DFT results

formula, symmetry, experimental value, method, result
wurtzite lithium chloride, -, -, DFT (PBEsol), elastic constant C33 33.79 GPa; elastic constant C44 7.93 GPa
α-tungsten(VI) oxide, "P4/nmm, #129", "WO3 (phase not stated): Debye temperature = 380 K (1 to 55 K, calorimetric, heat capacity)", DFT (PBE), elastic constant C33 153.7 GPa; elastic constant C44 58.07 GPa; Poisson's ratio (Hill average) 0.249; longitudinal speed of sound in a polycrystal 6.348 km/s; transverse speed of sound in a polycrystal 3.668 km/s; elastic Debye temperature 501.8 K
AlInGa2O6, P-3m1, -, DFT (PBE), elastic constant C33 284.5 GPa; elastic constant C44 94.09 GPa; Poisson's ratio (Hill average) 0.325; longitudinal speed of sound in a polycrystal 6.973 km/s; transverse speed of sound in a polycrystal 3.551 km/s; elastic Debye temperature 531.8 K
defect chalcopyrite zinc indium selenide, -, -, DFT (PBE), elastic constant C33 43.98 GPa; elastic constant C44 22.14 GPa; Poisson's ratio (Hill average) 0.255; longitudinal speed of sound in a polycrystal 3.165 km/s; transverse speed of sound in a polycrystal 1.816 km/s; elastic Debye temperature 196.8 K
Pb2AlNbO6, "P4/mmm, #123", -, DFT (PBE), elastic constant C33 260.0 GPa; elastic constant C44 101.8 GPa
AlBAs2, P-4m2, -, DFT (PBE), elastic constant C33 178.7 GPa; elastic constant C44 72.27 GPa; Poisson's ratio (Hill average) 0.220; Vickers hardness (empirical estimate) 9.251 GPa; longitudinal speed of sound in a polycrystal 6.371 km/s; transverse speed of sound in a polycrystal 3.818 km/s
Mg2SSe, "P-4m2, #115", -, r2SCAN+D3(BJ)-ATM, elastic constant C33 69.06 GPa; elastic constant C44 28.45 GPa; Poisson's ratio (Hill average) 0.347; longitudinal speed of sound in a polycrystal 5.449 km/s; transverse speed of sound in a polycrystal 2.635 km/s; elastic Debye temperature 305.2 K
chalcopyrite copper gallium telluride, "I-42d, #122", "longitudinal speed of sound = 3.985 km/s (polycrystal, ultrasonic pulse-echo), transverse speed of sound = 2.115 km/s (polycrystal, ultrasonic pulse-echo), Debye temperature = 226 K (chalcopyrite, calorimetric, 0 K value, low-temperature specific heat)", DFT (PBEsol), elastic constant C33 78.99 GPa; elastic constant C44 35.81 GPa; Poisson's ratio (Hill average) 0.294; longitudinal speed of sound in a polycrystal 3.908 km/s; transverse speed of sound in a polycrystal 2.110 km/s; elastic Debye temperature 234.4 K
BaCa2PbSe, "P4/mmm, #123", -, RPBE, elastic constant C33 61.98 GPa; elastic constant C44 8.51 GPa
In3AlP4, "P-4m2, #115", -, DFT (LDA), elastic constant C33 105.5 GPa; elastic constant C44 48.38 GPa; Poisson's ratio (Hill average) 0.289; Vickers hardness (empirical estimate) 5.581 GPa; longitudinal speed of sound in a polycrystal 5.342 km/s; transverse speed of sound in a polycrystal 2.910 km/s
1T-tin(IV) selenide, "P-3m1, #164", -, DFT (LDA), elastic constant C33 41.95 GPa; elastic constant C44 14.78 GPa; Poisson's ratio (Hill average) 0.290
Cs4SnGeCl12, "R-3m, #166", -, DFT (PBEsol), elastic constant C33 20.65 GPa; elastic constant C44 5.50 GPa; Poisson's ratio (Hill average) 0.268; longitudinal speed of sound in a polycrystal 2.341 km/s; transverse speed of sound in a polycrystal 1.318 km/s; elastic Debye temperature 140.1 K
rutile-type tungsten dioxide, -, -, DFT (PBE), elastic constant C33 502.2 GPa; elastic constant C44 149.4 GPa; Poisson's ratio (Hill average) 0.276
K2CdZnP2, "P-6m2, #187", -, DFT (PBEsol), elastic constant C33 39.72 GPa; elastic constant C44 15.79 GPa; Poisson's ratio (Hill average) 0.229; longitudinal speed of sound in a polycrystal 4.453 km/s; transverse speed of sound in a polycrystal 2.639 km/s; elastic Debye temperature 295.3 K
CdMg2Sb2, P-3m1, -, PW91, elastic constant C33 66.76 GPa; elastic constant C44 5.02 GPa; Poisson's ratio (Hill average) 0.435; longitudinal speed of sound in a polycrystal 3.191 km/s; transverse speed of sound in a polycrystal 1.079 km/s; elastic Debye temperature 120.7 K
hexagonal gallium(II) telluride, -, -, r2SCAN+D3(BJ)-ATM, elastic constant C33 26.15 GPa; elastic constant C44 7.70 GPa; Poisson's ratio (Hill average) 0.230